Experimentally, NiSi (Pnma) has a = 5.182, b = 3.334, c = 5.619 Å (powder X-ray diffraction, on the paper's own axes). MS2 predicts that orthorhombic nickel monosilicide [Pnma, No. 62] has a unit-cell edge length a of 5.115 Å, a unit cell dimension b of 3.350 Å and a c of 5.522 Å.